{"formula": "tetragonal Al2GaYN4", "sg": "P-42m", "xc": "r2SCAN", "volume [Å^3/atom]": 12}
{"formula": "W2C", "sg": "Pbcn", "xc": "PET-OMAD-S (machine-learned potential)", "total-energy difference E − E_P-31m [meV per atom]": 0.86}
{"formula": "tetragonal LiBO2", "sg": "I-42d", "case": "-1.5% [001] uniaxial strain, lateral dimensions fixed", "xc": "GW (G₀W₀@PBE)", "calculated minimum direct band gap [eV]": 10.01, "experiment": "unstrained LiBO2 (P21/c): optical gap = 7.56 eV (vacuum-UV transmission cutoff)"}
{"formula": "orthorhombic Sn2GeSiS8", "sg": "Cmm2", "xc": "LDA", "volume [Å^3/atom]": 20}